[PBEsol] rhombohedral Cd3HgZn4S8 (space group R3m): average volume per atom = 22.0 Å³/atom
[r²SCAN] cubic Pd3Al (space group Fm-3m): average volume per atom = 14.6 Å³/atom
[vdW-DF-cx] cubic TaSTe (space group F-43m): average volume per atom = 23.6 Å³/atom
[HSE06] rhombohedral Ni5Sn (space group R32), NSP calculation: average volume per atom = 11.9 Å³/atom
[PBEsol] RuRhCo6 (space group Pmm2), -2% biaxial strain in the (001) plane: average volume per atom = 11.0 Å³/atom
[mBEEF] hexagonal MgSnB4 (space group P6/mmm): average volume per atom = 10.7 Å³/atom
[SevenNet-l3i5 (machine-learned potential)] tetragonal Mg2Zr2AgPdIn2 (space group P-4m2): average volume per atom = 20.3 Å³/atom
[BEEF-vdW] trigonal Li7Au2 (space group P-31m): average volume per atom = 17.2 Å³/atom
[PBEsol] tetragonal Y2Ga2Ge2N (space group I4/mmm), pressure: 2.5 GPa: average volume per atom = 17.9 Å³/atom
[OFR2] tetragonal Sc2Sn (space group P4/nmm): average volume per atom = 23.3 Å³/atom
[PET-OMAD-S (machine-learned potential)] BaCu2Ga (space group R-3m): average volume per atom = 21.9 Å³/atom
[r²SCAN] monoclinic K6H2ClF3 (space group Cm): average volume per atom = 21.9 Å³/atom
[HSE06] trigonal In2AlP2Sb (space group P-3m1): average volume per atom = 21.3 Å³/atom
[optPBE-vdW] orthorhombic Mn3FeHg2Al2 (space group Fmmm): average volume per atom = 15.3 Å³/atom
[r²SCAN] trigonal Mn4FeAl2O (space group P-3m1) (remark: doubtful): average volume per atom = 13.6 Å³/atom
[MACE-MPA-0 (machine-learned potential)] orthorhombic YNiLi (space group Pmma) (remark: doubtful: it relaxed to a cell whose proportions differ from the given one's by over 8%): average volume per atom = 21.7 Å³/atom
[rVV10] monoclinic C7H3IN4 (space group P2_1), pressure: 4.5 GPa: average volume per atom = 10.9 Å³/atom; vs lab value: C7H3IN4 (P21) at ambient pressure: volume = 13.22 Å³/atom (100 K, diffraction)
[MACE-MPA-0 (machine-learned potential)] hexagonal Nb2AlN (space group P6_3/mmc) (remark: doubtful: it relaxed to a cell whose proportions differ from the given one's by over 8%): average volume per atom = 14.1 Å³/atom
[r²SCAN+D3(BJ)] monoclinic ordered Zn0.25Hg0.75P2 (space group C2/m), (100)-plane biaxial strain: -0.75%: average volume per atom = 19.8 Å³/atom
[r²SCAN] Ni6SiGe (space group P4/mmm), P4/mmm order with 33% unlike pairs: average volume per atom = 10.7 Å³/atom
[PBEsol] SbAsSe (space group P4/nmm): average volume per atom = 22.4 Å³/atom
[HSE06] cubic Cr4AgZnO8 (space group F-43m): average volume per atom = 10.8 Å³/atom
[rVV10] orthorhombic CHN (space group Imm2) (remark: doubtful: two programs disagree under rVV10): average volume per atom = 12.6 Å³/atom
[SCAN] cubic Co4N (tetracobalt nitride) (space group Pm-3m), uniaxial strain ε = +2% along [001]: average volume per atom = 10.3 Å³/atom